DFT results

crystal & symmetry & case & method & remark & maximum zone-center phonon frequency (no LO-TO splitting) [cm⁻¹] & measured \\
\hline
lead zirconium titanium oxide (Pb₃ZrTi₂O₉) & P4/mmm & - & SevenNet-l3i5 (machine-learned potential) & without LO-TO splitting & 709 & - \\
Ru2AsSi & Fm-3m & - & SevenNet-l3i5 (machine-learned potential) & without LO-TO splitting & 205 & - \\
nickeline (NiAs) & P63/mmc & at 5 GPa & PET-OMat-S (machine-learned potential) & without LO-TO splitting & 295 & - \\
SnZnSSe & P4/mmm & - & PET-OMat-S (machine-learned potential) & without LO-TO splitting & 139 & - \\
TlO₄I & F4̄3m & - & DFT (PBE) & without LO-TO splitting & 801 & - \\
ordered ZnTe₀.₂₅Se₀.₇₅ & R3m & - & DFT (PBEsol) & without LO-TO splitting & 234 & - \\
B₁₂PbGe & P4/mmm & - & PET-MAD-S 1.6 (machine-learned potential) & without LO-TO splitting & 1299 & - \\
ordered Mg₀.₇₅Cd₀.₂₅O & C2/m & - & MACE-MPA-0 (machine-learned potential) & without LO-TO splitting & 528 & - \\
lanthanum yttrium oxide (LaYO₃) & P3̄m1 & biaxially strained by +2.4% in the (0001) plane & DFT-LDA & without LO-TO splitting & 558 & - \\
ordered Cd₀.₅Zn₀.₅S & P3m1 & biaxially strained by -4.5% in the (0001) plane & DFT (PBE) & without LO-TO splitting & 344 & - \\
Cd₂Zn₂Se₂TeS & P3m1 & with the lattice vectors of Hg₂Zn₂Se₂TeS & PET-MAD-S 1.6 (machine-learned potential) & without LO-TO splitting & 301 & - \\
wurtzite GaP & P6₃mc & - & r²SCAN+D4 & without LO-TO splitting & 381 & GaP (zinc blende, F-43m): highest zone-centre phonon = 367.3 cm⁻¹ (300 K, Raman scattering) \\